First-principles data

According to revTPSS, ZrSi<sub>3</sub>O<sub>8</sub> (C2/m) has a mean atomic volume of 9.0 Å³ per atom.

According to DFT-PBE, MnPS<sub>3</sub> (C2/m) (ε<sub>biax</sub> = +2.4% in the (001) plane) has a magnetization M of 0.00 Bohr magnetons per atom.

At the WC level, cubic CdF<sub>2</sub> (-3% strain applied along the [110] axis) shows a CBM effective mass of 0.37 m_0. Measurements on unstrained CdF2 (Fm-3m) find an electron mass of 0.4 m_e.

According to rSCAN, SnSi<sub>2</sub> (P6/mmm) (remark: doubtful: it includes the strain energy of another functional's geometry) has a total-energy difference E − E_C2/m of 482.9 meV/atom.

According to DFT-PBE, a two-dimensional structure of TiHfS<sub>2</sub>Se<sub>2</sub> (+1.6% uniaxial strain along the shortest lattice vector) has a CBM depth below vacuum of 5.38 eV.

At the PET-OMAD-S (machine-learned potential) level, In2PAs (P-4m2) (+2.4% shear strain between [110] and [001]) (remark: without LO-TO splitting) shows a highest-frequency Γ mode without LO–TO splitting of 299 cm^-1.

According to DFT-PBEsol, Ga<sub>2</sub>S<sub>2</sub>Te (I4<sub>1</sub>md) has a lattice parameter a of 7.056 Å, a c of 10.09 Å, a D<sub>calc</sub> of 4.381 g cm⁻³, a mean NN distance of 2.344 Å, a shortest center-to-vertex distance in the Ga coordination polyhedron of 2.289 Å and a longest Ga bond length in the first coordination shell of 2.561 Å.

At the MACE-MPA-0 (machine-learned potential) level, a sheet of InGaSe2 (+4% biaxial strain in its plane) shows a softest optical mode frequency at q = 0 (negative if unstable) of 47.65 cm^-1.

At the PBEsol+D3(BJ) level, ZnSnCdO<sub>3</sub> (P4mm) (remark: doubtful: the gap is so narrow that the bands may be inverted) shows a CBM effective mass of 0.33 m_0.

At the DFT-PBE level, Co<sub>5</sub>Y (P6/mmm) (ε<sub>biax</sub> = -1% in the (10-10) plane) shows an electronic density of states near the Fermi level (within about 0.2 eV) of 1.584 states/eV per atom, a spin polarization around the Fermi energy of -78.94 %, a maximum local spin moment of 1.521 μ_B, an E<sub>strained</sub> − E<sub>unstrained</sub> of 2.007 meV/atom and an average of the two in-plane principal stresses (tension taken as positive) of -2.334 GPa. Experimentally, unstrained Co5Y (P6/mmm) has an ordered moment of 1.72 μB (for Co, polarized neutron diffraction).

According to DFT-PBE, ordered Mg<sub>0.5</sub>Cd<sub>0.5</sub>S (P3m1) (in the unit cell of MgCdSe<sub>2</sub>) has a softest optical mode frequency at q = 0 (negative if unstable) of 73.47 cm^-1, a direction-averaged optical dielectric constant of 5.060 and a mean long-wavelength refractive index of 2.249.

At the SevenNet-0 (machine-learned potential) level, CuBiF4 (R-3m) shows an elastic stiffness c11 of 35.78 GPa, an elastic stiffness c12 of 131.8 GPa, an elastic stiffness c13 of 35.82 GPa, an elastic stiffness c33 of 60.99 GPa and an elastic stiffness c44 of -39.84 GPa.

According to DFT-PBEsol, Cd<sub>3</sub>Ni<sub>3</sub>Se<sub>4</sub> (Pm) (in the unit cell of Ni<sub>3</sub>Cd<sub>3</sub>Te<sub>4</sub>) has an electronic density of states near the Fermi level (within about 0.2 eV) of 0.591 states/eV per atom.

According to DFT-PBEsol, NiCoSe<sub>2</sub> (P-3m1) (ε<sub>biax</sub> = +2% in the (0001) plane) has a mean atomic volume of 14.7 Å³ per atom.

According to PET-MAD-S 1.6 (machine-learned potential), PbInLi<sub>2</sub> (Fm-3m) (ε<sub>biax</sub> = +1% in the (001) plane) has an E<sub>strained</sub> − E<sub>unstrained</sub> of 0.434 meV/atom and an average of the two in-plane principal stresses (tension taken as positive) of 0.346 GPa.

At the rev-vdW-DF2 level, 1T-TiTe2 (P-3m1) shows an electronic density of states near the Fermi level (within about 0.2 eV) of 0.486 states/eV per atom and an average electron speed at the Fermi level of 4.204 10⁵ m/s.

According to RPBE, RuIr (P-6m2) (-2% biaxial strain in the (0001) plane) has an electronic density of states near the Fermi level (within about 0.2 eV) of 0.878 states/eV per atom and an average electron speed at the Fermi level of 5.787 10⁵ m/s.

At the DFT-HSE06 level, a two-dimensional structure of ZrSeTe shows a computed band-gap energy of 1.06 eV.

At the DFT-PBEsol level, InAg (P4/mmm) (Cmmm starting structure) shows a formation energy per atom of 0.00 eV atom⁻¹.

At the GFN1-xTB (tight binding) level, Ge7Si (P3m1) shows a mean atomic volume of 24.0 Å³ per atom.

At the DFT-PBE level, CoZnO2 (P3m1) (remark: not the ground state) shows a formation energy per atom of -0.99 eV atom⁻¹.

At the DFT-r2SCAN level, Cu<sub>4</sub>O<sub>3</sub> (I4<sub>1</sub>/amd) (ε<sub>biax</sub> = -4.5% in the (001) plane) shows a computed band-gap energy of 0.00 eV. As measured, Cu4O3 (I41/amd) has a band gap of 1.5 eV (film, optical absorption).

According to DFT-PBE, 27R-SiC (R3m) has a computed lowest direct bandgap of 3.181 eV. In experiments on SiC (cubic, F-43m), the smallest direct gap is 6.0 eV (300 K).

According to DFT-PBE, AuZnGaAs2 (P2/m) has a formation energy per atom of 0.05 eV atom⁻¹.